Calculated properties

vdW-DF3-opt1 run on ordered Mo0.5W0.5Si2 [Cmmm, No. 65] finished: volume = 13.5 Å³/atom
PBEsol+D3(BJ) run on BaLuO6I [P312], +3% biaxial strain in the (0001) plane, other dimensions held finished: energy relative to the unstrained cell = 22.12 meV/atom, mean in-plane stress, positive in tension = 7.109 GPa
DFT (PBEsol) run on MgCu2GeTe3Se [Cm], on the lattice of MgCu2SiTe3Se (remark: without LO-TO splitting) finished: top optical phonon = 282 cm-1
HSE06 hybrid DFT run on Mg2GeO4 [Imma, No. 74], at a pressure of 12 GPa finished: calculated smallest direct gap = 5.249 eV; vs expt.: Mg2GeO4 (spinel, Fd-3m): optical gap = 5.1 eV (film, spectroscopic ellipsometry)
DFT-LDA run on HfSiO4 [F-43m, No. 216] finished: energy of formation = -3.23 eV/atom; vs expt.: HfSiO4 (I41/amd): formation enthalpy = -2050 kJ/mol (powder, 298 K, drop solution calorimetry)
PBEsol+D3 run on InRbO2 [R-3m, No. 166] finished: calculated smallest direct gap = 2.316 eV
DFT-LDA run on ordered HgSi0.5Ge0.5P2 [I-4, No. 82] finished: lowest optical phonon at the zone centre (negative if imaginary) = 43.09 cm⁻¹
DFT (PBEsol) run on Au2Y2S3O [Pm, No. 6] finished: mean electron mass = 0.47 m_e
DFT (PBEsol) run on ordered AlP0.5As0.25Sb0.25 [Pmm2, No. 25] finished: bulk modulus = 73 GPa
DFT (PBEsol) run on ordered Sn0.25Ge0.125Si0.625 [Pmm2, No. 25] finished: shear modulus (Hill average) = 45.09 GPa, Young's modulus (Hill average) = 112.2 GPa, Poisson's ratio (Hill average) = 0.244, Vickers hardness (empirical estimate) = 6.808 GPa, longitudinal speed of sound in a polycrystal = 5.793 km/s, transverse speed of sound in a polycrystal = 3.370 km/s
DFT (PBEsol) run on AuBiTe2 [R-3m, No. 166] (remark: doubtful) finished: hole mass (harmonic mean over directions) = 0.545 m_e
TM run on InCu [P6_3/mmc, No. 194] finished: energy of formation = 0.07 eV/atom
r2SCAN meta-GGA run on Rh4GaAlSn2 [Pmmm] finished: bulk modulus = 185 GPa
r²SCAN+D3(BJ)-ATM run on zincblende AlP [F-43m, No. 216] finished: mean electronic relative permittivity = 7.315, long-wavelength refractive index (mean over directions) = 2.705, birefringence (extraordinary less ordinary index) = 0.000; vs expt.: electronic permittivity = 7.54, refractive index = 3 (zincblende, 300 K)
HISS run on VSbO5 [C2/c, No. 15] finished: volume = 14.2 Å³/atom
r2SCAN meta-GGA run on Au2SrGeS2Se2 [C2, No. 5] finished: hole mass (harmonic mean over directions) = 0.638 m_e